DFT results

Q: What does hybrid DFT (HSE06) give for ordered RuSe₀.₅S₁.₅ in P2₁?
A: The theoretical band gap is 1.49 eV.

Q: What does DFT (PBEsol) give for Mg5Si3 in I4/mcm?
A: The theoretical band gap is 0.00 eV.

Q: What does HSE06+D3 give for BS in P6₃/mmc?
A: The theoretical band gap is 2.79 eV.
When BS (rhombohedral layered r-BS, R-3m) is measured, the band gap is 3.1 eV (powder, 300 K, UV-visible absorption spectroscopy).

Q: What does r²SCAN+rVV10 give for PbGe₂Te₃ in P3m1?
A: The theoretical band gap is 0.83 eV.

Q: What does r²SCAN+rVV10 give for ThVO₄Br in Cmcm?
A: The theoretical band gap is 2.00 eV.

Task: estimate the hybrid DFT (HSE06) result for TlCuHfTe₃ in Cmcm.
Answer: theoretical band gap 0.48 eV

Task: estimate the DFT (r2SCAN) result for AlVO4 in P-1.
Answer: theoretical band gap 2.33 eV

Q: What does DFT (r2SCAN) give for Be₂Ge₃O₈ in Pmn2₁?
A: The theoretical band gap is 2.87 eV.

Task: estimate the DFT (r2SCAN) result for WPt in Pmma.
Answer: theoretical band gap 0.00 eV

Task: estimate the hybrid DFT (HSE06) result for ordered CuInSe₀.₅S₁.₅ in C2.
Answer: theoretical band gap 1.18 eV
Experimentally, CuInSe0.5S1.5 (alloy, I-42d) has a band gap of 1.33 eV (film, 295 K, optical transmission).

Q: What does hybrid DFT (HSE06) give for Na₂InBi in Fm3̄m?
A: The theoretical band gap is 0.00 eV.

Task: estimate the DFT (r2SCAN) result for Cs4NiPdSbP3 in Imm2.
Answer: theoretical band gap 0.64 eV